With LDA (VWN), we obtain for CoFe2Ni (space group P4/mmm) an electronic DOS in a window of about ±0.2 eV centered on the Fermi energy of 1.106 states/eV per atom, a spin polarization near the Fermi level of -49.80 % and a largest local spin magnetic moment μ_spin of 2.551 μB. With DFT-PBEsol, we obtain for CdHgSeTe (space group P3m1) (-1% uniaxial strain along [0001]) a lowest q = 0 optical phonon frequency ν_opt (minus sign if imaginary) of 24.80 cm^-1. Calculations on lithium hexafluoroarsenate (space group R-3) (biaxially strained by +0.8% in the (0001) plane) with PBE0@PBE yield a calculated minimum vertical band gap of 9.034 eV. With DFT-PBEsol, we obtain for niobium a cell volume per atom of 17 Å³ per atom. When it is measured, the volume is 18.07 Å³/atom (diffraction). With DFT-PBE, we obtain for AuAlTi2O6 (space group Pmm2) (at 15 gigapascals) (remark: doubtful) an electron band mass of 2.05 m_0. With DFT-PBEsol, we obtain for Ag2CdSiSe4 (space group Fmm2) a calculated density of 5.579 g/cm³ and a mean nearest-neighbour distance of 2.421 Å. With DFT-PBE, we obtain for Cr7Hg4Zn2Al2 (space group Fd-3m) a lattice parameter a of 12.66 Å. Calculations on PbSi5Ge6 (space group P3m1) with SCAN yield an electronic DOS in a window of about ±0.4 eV centered on the Fermi energy of 0.115 states/eV per atom. With DFT-PBEsol, we obtain for ilmenite cadmium metastannate (space group R-3) (remark: doubtful) a hole eff. mass (directional harmonic avg.) of 2.568 m_0. Calculations on Ge3C (space group P2/m) with PET-OMat-S (machine-learned potential) yield a cell volume per atom of 18 Å³ per atom. Calculations on CdSnW2O8 (space group P2) with HSE06@PBE yield a calculated minimum vertical band gap of 2.857 eV. Calculations on Ti4CN (space group P2/c) with DFT-PBE yield an electronic DOS in a window of about ±0.4 eV centered on the Fermi energy of 0.604 states/eV per atom. With MACE-MPA-0 (machine-learned potential), we obtain for RuCoIr2Si8 (space group P4mm) a heat of formation of -0.4 eV atom⁻¹. With DFT (r2SCAN), we obtain for LaTi3Si4 (space group Pm) a shortest Si nearest-neighbour distance of 2.413 Å and a longest Si–neighbour distance in the first coordination sphere of 3.273 Å. Calculations on SbTaAs2Cl2 (space group P-6m2) with rev-vdW-DF2 (remark: doubtful: it includes the strain energy of another functional's geometry) yield a heat of formation of -0.2 eV atom⁻¹. With DFT-PBEsol, we obtain for Cs2SnGeBr6 (space group P4/m) (remark: doubtful: the gap is so narrow that the bands may be inverted) a hole eff. mass (directional harmonic avg.) of 0.037 m_0. With DFT-PBEsol, we obtain for Ti2HfCN2 (space group I4mm) (biaxially strained by +2.4% in the (001) plane) a lattice parameter a of 3.142 Å, a length of lattice vector c of 13.01 Å, a calculated density of 8.125 g/cm³, a mean nearest-neighbour distance of 2.104 Å, a shortest Hf nearest-neighbour distance of 2.204 Å and a longest Hf–neighbour distance in the first coordination sphere of 2.222 Å. Calculations on rock-salt aluminum nitride (under biaxial strain of +2% in the (111) plane, other dimensions fixed) with DFT (r2SCAN) yield a calculated minimum vertical band gap of 5.828 eV. Experiment gives AlN (F-43m) a smallest direct gap of 5.93 eV (film, spectroscopic ellipsometry). With DFT (r2SCAN), we obtain for MnPS3 (space group C2/m) (+5.4% shear strain between [010] and [100]) a net spin moment of 0.0 Bohr magnetons per atom. Calculations on MgCdZnTe3 (space group P3m1) with DFT-PBEsol yield a B_0 of 41 GPa. With DFT-PBE, we obtain for platinum silicide (space group Pnma) (fixed TiSi cell) a calculated band gap of 0.0 eV. In experiments on unstrained PtSi (phase not stated), the band gap is 0 eV (metallic, no gap). With MACE-MPA-0 (machine-learned potential), we obtain for PtIrSi (space group Pm) a lowest q = 0 optical phonon frequency ν_opt (minus sign if imaginary) of 34.37 cm^-1. With DFT-PBEsol, we obtain for FePt2Cu (space group Pmmm) an electronic DOS in a window of about ±0.4 eV centered on the Fermi energy of 0.736 states/eV per atom and a largest local spin magnetic moment μ_spin of 3.072 μB. Calculations on ScAlO3 (space group R3c) (+1.6% biaxial strain in the (0001) plane) with PET-MAD-S 1.6 (machine-learned potential) yield an E_strain of 7.529 meV/atom and an average in-plane stress (tensile positive) of 7.613 GPa.